[PBE] SnSi₄Ge₁₁ (No. 6) (remark: doubtful: it includes the strain energy of another functional's geometry): E_form = 0.05 eV/atom
[LDA] Zr₂RhAuSn₂ (No. 160): electron band mass = 1.00 m₀
[PBE] AgCuAl2 (P3m1): density of electronic states g(E) within roughly 0.2 eV on either side of the Fermi level = 0.279 states/eV per atom, average v_F = 8.579 10⁵ m/s
[LAK] LiScF₄ (No. 166), sheared by +1.5% between the [0001] and [11̄00] axes (remark: doubtful): hole effective mass (harmonic mean over directions) = 2.585 m₀
[PBEsol] Mn₃AgN (No. 115), ε_biax = +1% in the (001) plane: out-of-plane strain ε_⊥ for the (001) orientation = -0.566 %
[PBE] ScInAlN₃ (No. 44): unit-cell edge length a = 3.127 Å, lattice parameter b = 4.529 Å, length of lattice vector c = 9.402 Å, density = 5.706 g/cm^3, avg. NN distance r_NN = 2.141 Å, minimum first-shell distance around Sc = 2.155 Å
[PET-OMAD-S (machine-learned potential)] Na₄MgAg (No. 97): elastic tensor component C44 = 6.52 GPa
[HSE06] SnSi₅Ge₆ (No. 25) (remark: doubtful: the step to a band edge, which was taken from another method's bands, may not hold here): theoretical minimum direct energy gap = 0.873 eV
[rev-vdW-DF2] B3 LiCl: cell volume per atom = 20.5 A^3/atom; vs observed: LiCl (Fm-3m): volume = 17.00 Å³/atom (diffraction)
[PBE] MgCd₃S₃Se (No. 160), with the lattice vectors of MgZn₃S₃Se: electron band mass = 0.16 m₀
[PET-OMat-S (machine-learned potential)] Zr₂Nb₃C₂N₃ (No. 160), ε_biax = -1% in the (112̄0) plane: strain-induced change in total energy = 3.461 meV per atom, ⟨σ_∥⟩ (tension positive) = -4.810 GPa
[PBE+D3] Li₂S (No. 225), with the lattice vectors of Li₂Se: hole effective mass (harmonic mean over directions) = 0.765 m₀
[LDA] Ag₃Cu₂NiSn₂ (No. 25), ε_biax = -1.5% in the (001) plane: cell volume per atom = 15.3 A^3/atom
[PBEsol] Cs₄Sb₃Cl₃ (No. 8): E_form = -1.03 eV/atom
[PBE] La₄SbP₃ (No. 221) (remark: doubtful): isotropic aggregate V_P = 4.712 km s⁻¹, transverse acoustic velocity v_T in polycrystalline form = 2.723 km s⁻¹, Debye temperature from elastic constants = 290.9 K
[PBE] NaSc₂AuO₄ (No. 12), -2.4% [100] uniaxial strain, lateral dimensions fixed: avg. NN distance r_NN = 2.055 Å, minimum first-shell distance around Sc = 2.079 Å, maximum distance from Sc to its first-shell neighbors = 2.183 Å